Simulation summary

Crystal	Symmetry	System	Theory	Remark	Result	observed
monoclinic Ta₂Mn	#11	-	HISS	-	computed Eg 0.0 eV	-
rhombohedral NaBiTe₂	#166	-	AM05	-	computed minimum vertical band gap 1.296 eV	-
cubic SrSnF₆	#225	-	HSE06	-	computed minimum vertical band gap 8.089 eV	-
monoclinic Na₂CuGaF₆	#12	-	TASK	-	computed Eg 4.2 eV	-
tetragonal Co₂PtNi	#139	-3% isotropic strain within the (100) plane	r2SCAN	-	volume 12 Å3/atom	-
tetragonal InGa₂P₂As	#119	+3.6% isotropic strain within the (001) plane	optB88-vdW	-	strain energy 17.91 meV per atom; direction-averaged in-plane stress σip (positive for tension) 3.252 GPa	-
orthorhombic Mg₂PdO₄	#65	-	WC	-	formation enthalpy -1.9 eV atom⁻¹	-
Hf2TiRu3Fe3Pb3	Imm2	-	PBEsol	-	K0 195 GPa	-
monoclinic Ag₃AsS₂Te₂	#5	-	MACE-MPA-0 (machine-learned potential)	without LO-TO splitting	maximum zone-center phonon frequency (no LO-TO splitting) 313 1/cm	-
rhombohedral PtN₂O₂	#166	under 1 GPa pressure	HSE06+D3	without LO-TO splitting	maximum zone-center phonon frequency (no LO-TO splitting) 2569 1/cm	-
trigonal Al₃N₂P	#156	-	HSE06	without LO-TO splitting	maximum zone-center phonon frequency (no LO-TO splitting) 799 1/cm	-
body-centered cubic potassium metal	-	+2% isotropic strain within the (001) plane	PBEsol	-	volume 72 Å3/atom	unstrained K (Im-3m): volume 71.77 Å³/atom (66 K, diffraction)
Ca3AsBrCl2	P4/mmm	on the lattice of Ca3SbBrCl2	r2SCAN	without LO-TO splitting	maximum zone-center phonon frequency (no LO-TO splitting) 199 1/cm	-
monoclinic Cs₃Bi₃Te₂SSe₃	#8	-	HISS	-	K0 27 GPa	-
tetragonal SrRu₂GeAs	#107	-	r2SCAN	-	ρ0 × λ (∥ c) 12.85 10⁻¹⁶ Ω m²	-
Fe2Ni2Ga	R-3m	-	SevenNet-0 (machine-learned potential)	-	formation enthalpy -0.2 eV atom⁻¹	-
hexagonal strontium nitride chloride	#194	-	HSE06	-	computed Eg 2.9 eV	-
InGeTe	R-3m	-	LDA	-	lowest Γ-point phonon frequency excluding acoustic modes (imaginary reported as negative) 32.89 1/cm	-
Be2Zn5S4Se3	R3m	-	r2SCAN	-	electron band mass 0.23 m0	-
HfNbFe	Imma	on the lattice of TaNbFe	HISS	-	N(E) within ~0.2 eV of EF 0.461 states/eV per atom	-
ZnSnSb2	I-42d	-	r2SCAN	-	density 5.627 g/cm³; mean nearest-neighbor separation 2.693 Å; lattice parameter a 6.311 Å; c 12.67 Å; ⟨dNN⟩ (Sb site, 4-fold coordination) 2.740 Å	density 5.752 g/cm³ (chalcopyrite, X-ray), a = 6.273, c = 12.546 Å (chalcopyrite, 298 K)
powellite (calcium molybdenum oxide)	-	-	PBEsol	-	formation enthalpy -2.6 eV atom⁻¹	formation enthalpy -1541.4 kJ/mol (single crystal, 298 K)
tetragonal CaHfAu₂	#123	-	r2SCAN	-	volume 22 Å3/atom	-
monoclinic In₂GaAlP₂As₂	#8	-	PBEsol	-	volume 24 Å3/atom	-
Ag2W3Mo3O16	C2	-	SG4	-	N(E) within ~0.4 eV of EF 0.194 states/eV per atom	-
In2Ga4PAs5	Pmm2	-3.6% uniaxial strain along [001]	r2SCAN	-	volume 24 Å3/atom	-
tetragonal HgCd₄Se₅	#82	-	r2SCAN	-	electron band mass 0.07 m0	-
tetragonal Co₂HfGe₂	#139	-	PBEsol	-	c33 301.8 GPa; c44 85.56 GPa; isotropic Poisson ratio (VRH) 0.307; speed of sound (longitudinal, polycrystalline) 5.278 km s⁻¹; transverse wave speed cT in a polycrystalline solid 2.783 km s⁻¹; θD from the mean sound velocity 384.2 K	-
zircon-type LuVO4	I41/amd	-	HSE06	-	computed minimum vertical band gap 4.479 eV	band gap 3.8 eV (single crystal)
tetragonal ZrAgAu	#107	keeping the TiAgAu lattice	r2SCAN	without LO-TO splitting	maximum zone-center phonon frequency (no LO-TO splitting) 232 1/cm	-
cubic lead difluoride	#225	-	LDA	-	highest zone-center phonon frequency of the computed cell 337.3 1/cm	-
orthorhombic InAlPSb	#25	-	AM05	-	volume 27 Å3/atom	-